Within DFT-LDA, ordered Ge₂.₅Si₀.₅N₄ [I-4] is found to have a mean electron mass of 0.26 electron masses.

Measurements on unstrained AgNO3 (Pbca) find a density of 4.352 g/cm³ (given as specific gravity). Measurements on unstrained AgNO3 (R3c) find a = 5.16, c = 16.58 Å (diffraction structure determination). Within DFT (PBEsol), AgNO₃ [R3c] (+1% [0001] uniaxial strain) is found to have a lattice constant a of 5.077 Å, a lattice constant c of 17.12 Å, a density of 4.427 g/cm³, a mean distance to the nearest neighbour of 1.492 Å, a shortest distance from N to its first shell of neighbours of 1.263 Å and a longest distance from N to its first shell of neighbours of 1.263 Å.

In₂Pt₈Te [P4/mmm] (biaxially strained by -1.5% in the (001) plane) was studied in DFT (PBEsol), where its volume equals 16.7 Å³ per atom.

Within DFT (PBEsol), In₂Sc₅N₇ [C2/m] (biaxially strained by +1.6% in the (010) plane) is found to have an energy relative to the unstrained cell of 7.753 meV/atom and a mean in-plane stress, positive in tension of 6.775 GPa.

VPtS2Se2 [C2/m] (+2% uniaxial strain along [001]) was studied in PBE+D3(BJ), where its volume equals 18.9 Å³ per atom.

As measured, Ge0.25Si0.75 (diamond-type random alloy, Fd-3m) has a highest zone-centre phonon of 502 cm⁻¹ (film, 300 K, Raman scattering). ordered Ge₀.₂₅Si₀.₇₅ [P-4m2] (+3% biaxial strain parallel to (100), zero out-of-plane strain) was studied in MACE-MPA-0 (machine-learned potential) (remark: without LO-TO splitting), where its top optical phonon equals 373 cm⁻¹.

Within PET-OMAD-S (machine-learned potential), Nb₂CN [P4/mmm] is found to have a volume of 10.8 Å³ per atom.

Fe₃Mn [Pmm2] (biaxially strained by -0.8% in the (010) plane) was studied in MEAM (force field), where its energy relative to the unstrained cell equals 1.282 meV/atom and its mean in-plane stress, positive in tension equals -2.205 GPa.

Within DFT (PBE), SrGeTeS₆ [P312] is found to have an energy of formation of -0.34 eV per atom.

Within PW91, Hf₃Si₃N₈ [Imm2] (remark: doubtful: it includes the strain energy of another functional's geometry) is found to have an energy of formation of -1.26 eV per atom.

TiMoHfN₃ [Imm2] was studied in vdW-DF-C09, where its energy of formation equals -1.74 eV per atom.

ordered Al₀.₂₅Ga₀.₇₅Te₀.₃₇₅Se₀.₃₇₅S₀.₂₅ [Pm] (pressure: 3 GPa) was studied in GLLB-SC, where its mean electron mass equals 0.53 electron masses.

ordered In₀.₂₅Ga₀.₇₅P₀.₅As₀.₅ [Pmm2] (biaxially strained by +1% in the (001) plane) was studied in PBE+D3(BJ), where its theoretical smallest direct gap equals 0.656 eV.

Within DFT (PBEsol), ordered In₀.₅Ga₀.₂₅Al₀.₂₅Sb₀.₂₅As₀.₇₅ [Pmm2] (+2% strain along [010], no Poisson relaxation) is found to have an energy relative to the unstrained cell of 3.068 meV/atom and a uniaxial stress, positive in tension of 1.968 GPa.

Within DFT (PBEsol), NbWS2Te2 [P3m1] (+2.4% uniaxial strain along [1-100], other dimensions held) is found to have a density of states within about 0.2 eV of the Fermi level of 0.634 states/eV per atom.

CdGeP2 [R3m] (-1.5% biaxial strain in the (0001) plane) was studied in DFT-LDA, where its density of states within about 0.2 eV of the Fermi level equals 0.278 states/eV per atom, its energy relative to the unstrained cell equals 3.674 meV/atom and its mean in-plane stress, positive in tension equals -1.830 GPa.